{"compound": "Al6P2AsSb3", "space_group": "Pmm2", "method": "PBE0", "calculated electronic band gap [eV]": 2.20}
{"compound": "Li2CdPb", "space_group": "F-43m", "method": "PBEsol", "calculated electronic band gap [eV]": 0.00}
{"compound": "tetragonal CsAuBr3 perovskite", "lab value": "band gap = 1.6 eV (optical measurement)", "method": "HSE06@PBE", "calculated electronic band gap [eV]": 1.12}
{"compound": "Rb5AuSb2", "space_group": "R-3m", "system": "using the K5AuSb2 cell parameters", "method": "HSE06@PBE", "calculated electronic band gap [eV]": 1.57}
{"compound": "MgZn3Te4", "space_group": "Amm2", "system": "+1.5% biaxial strain in the (001) plane", "lab value": "unstrained MgZn3Te4 (alloy, F-43m): band gap = 2.4 eV (UV-vis-NIR transmittance)", "method": "PBE+D3(BJ)", "calculated electronic band gap [eV]": 1.17}
{"compound": "cristobalite-type boron arsenate", "system": "under biaxial strain of +1.5% in the (110) plane, other dimensions fixed", "method": "HSE06@PBE", "calculated electronic band gap [eV]": 6.45}
{"compound": "WRe3S4Te4", "space_group": "R3m", "method": "LDA", "calculated electronic band gap [eV]": 0.00}
{"compound": "Mn2PdZn", "space_group": "P4/mmm", "method": "revTPSS", "remark": "not the ground state", "calculated electronic band gap [eV]": 0.00}
{"compound": "Ga5AlN4As2", "space_group": "P3m1", "system": "strained +1.5% in shear between [0001] and [1-100]", "method": "HSE03", "calculated electronic band gap [eV]": 0.00}
{"compound": "cesium calcium iodide", "space_group": "Pnma", "system": "using the RbCaI3 cell parameters", "method": "PBE", "calculated electronic band gap [eV]": 3.43}
{"compound": "CaPb2PSb", "space_group": "P3m1", "method": "PBEsol", "calculated electronic band gap [eV]": 0.00}
{"compound": "ordered Sn0.75Si0.25C", "space_group": "P-43m", "system": "+0.8% biaxial strain parallel to (001)", "method": "PBE+D3", "calculated electronic band gap [eV]": 1.73}
{"compound": "LaGe2TaO6", "space_group": "C2/m", "method": "HSE06@PBE", "calculated electronic band gap [eV]": 3.08}
{"compound": "sulfur", "space_group": "P3_121", "system": "under biaxial strain of +2.4% in the (11-20) plane, other dimensions fixed", "lab value": "unstrained S (native sulfur, Fddd): band gap = 2.6 eV (approximate)", "method": "HSE06@PBE", "calculated electronic band gap [eV]": 2.58}
{"compound": "ordered CdI1.5Cl0.5", "space_group": "R-3m", "system": "under biaxial strain of +1.6% in the (0001) plane, other dimensions fixed", "method": "HSE06@PBE", "calculated electronic band gap [eV]": 2.78}
{"compound": "Pb2HfNbO6", "space_group": "Pmm2", "method": "PBEsol", "calculated electronic band gap [eV]": 0.00}